According to WC, PbSnO<sub>3</sub> [R-3] (remark: doubtful: it relaxed to a cell whose proportions differ from the given one's by over 8%) has a volume per atom of 15.7 Å³/atom. In the lab, PbSnO3 (Fd-3m) shows a volume of 15.39 Å³/atom (diffraction). According to HSE06+D3(BJ), Hf<sub>3</sub>ZrS<sub>8</sub> [R-3m] has a calculated smallest direct gap of 1.734 eV. According to MACE-MPA-0 (machine-learned potential), Nb<sub>2</sub>MoNi [P4/mmm] has a B<sub>0</sub> of 187 GPa. According to r²SCAN, Ag<sub>3</sub>AsSe<sub>3</sub> [R3c] (+1.5% (0001) biaxial strain) has a lattice parameter along the a axis of 11.54 Å, a cell length c of 8.754 Å, a density of 6.270 g cm⁻³, an average distance from each atom to its closest neighbor of 2.494 Å, a shortest bond length from Ag to its first coordination sphere of 2.571 Å and a longest center-to-vertex distance in the Ag coordination polyhedron of 2.837 Å. Experiment gives unstrained Ag3AsSe3 (R3c) a = 11.299, c = 8.759 Å (diffraction). At the optB88-vdW level, V<sub>2</sub>CrCo<sub>9</sub> [P4/mmm] (remark: doubtful: it includes the strain energy of another functional's geometry) shows an E<sub>f</sub> of -0.13 eV atom⁻¹. At the rMS-RPBEl level, Cd2EuSb2 [P-3m1] shows a magnetic moment per atom of 1.39 μB per atom. Experimentally, it has a saturation moment per atom of 1.4 μB (trigonal, single crystal, in a saturating field, 2 K, isothermal magnetisation). At the PBEsol level, Ta<sub>2</sub>IrNi<sub>8</sub> [C2/m] shows a B<sub>0</sub> of 248 GPa. At the vdW-DF2 level, PtPdLiGa [P4mm] shows an E<sub>f</sub> of -0.58 eV atom⁻¹. According to HSE06, Cd<sub>3</sub>SbI<sub>3</sub> [Pm] has a calculated energy band gap of 1.52 eV. At the BEEF-vdW level, MnFeSn [Pnma] (remark: doubtful: it includes the strain energy of another functional's geometry) shows an E<sub>f</sub> of 0.12 eV atom⁻¹. At the r²SCAN level, TiNbV<sub>2</sub>N<sub>4</sub> [P4/mmm] (-1% (110) biaxial strain) shows a volume per atom of 9.3 Å³/atom. At the PBEsol level, Ir<sub>2</sub>Ni<sub>2</sub>Ge<sub>3</sub>Si [Pm] (+1.5% (010) biaxial strain) shows a D(E) averaged from about 0.2 eV below to about 0.2 eV above E<sub>F</sub> of 0.331 states/eV per atom, a ΔE vs. the undeformed cell of 4.601 meV per atom and a mean in-plane stress σ<sub>∥</sub> (positive = tensile) of 3.220 GPa. At the PET-OMat-S (machine-learned potential) level, Mn<sub>3</sub>FePd<sub>4</sub> [P4/mmm] (remark: not the ground state) shows a B<sub>0</sub> of 119 GPa. At the r2SCAN+D3(BJ) level, Zr2TiS3Se3 [R3] (-1% uniaxial strain along [11-20]) shows a volume per atom of 22.8 Å³/atom. At the HSE06 level, RbTaO3 [Pm-3m] (on the lattice of KTaO3) shows a CBM effective mass of 0.40 m₀. At the LDA level, ε-TeI<sub>4</sub> shows a calculated energy band gap of 1.52 eV. At the PBEsol level, Cd<sub>5</sub>HgSe<sub>4</sub>Te<sub>2</sub> [P3m1] shows an E<sub>f</sub> of -0.42 eV atom⁻¹. According to GAM, Pb<sub>3</sub>S<sub>2</sub>Se [C2/c] has a volume per atom of 30.0 Å³/atom. According to r²SCAN, Mg<sub>4</sub>Sc<sub>6</sub>HfZr [I4/mmm] (ε<sub>biax</sub> = +2% in the (001) plane, all other strains zero) has an average distance from each atom to its closest neighbor of 3.204 Å, a shortest bond length from Mg to its first coordination sphere of 3.221 Å and a longest center-to-vertex distance in the Mg coordination polyhedron of 3.326 Å. At the r²SCAN level, In<sub>3</sub>As<sub>2</sub>Sb [Immm] (+3% (001) biaxial strain) shows a calculated energy band gap of 0.00 eV. At the PBEsol level, NaGaP [C2/m] shows a B<sub>0</sub> of 42 GPa. At the SCAN level, ZnCu<sub>2</sub>GeSe<sub>4</sub> [I-4] shows an E<sub>f</sub> of -0.40 eV atom⁻¹. According to PBEsol, CuCr<sub>5</sub>Se<sub>8</sub> [F-43m] has a lattice parameter along the a axis of 10.33 Å, a density of 5.753 g cm⁻³ and an average distance from each atom to its closest neighbor of 2.411 Å. According to MACE-MPA-0 (machine-learned potential), TaCo<sub>4</sub> [I4/m] (remark: doubtful: it relaxed to a cell whose proportions differ from the given one's by over 8%) has a lowest zone-centre optic mode frequency (negative when imaginary) of 135.0 1/cm.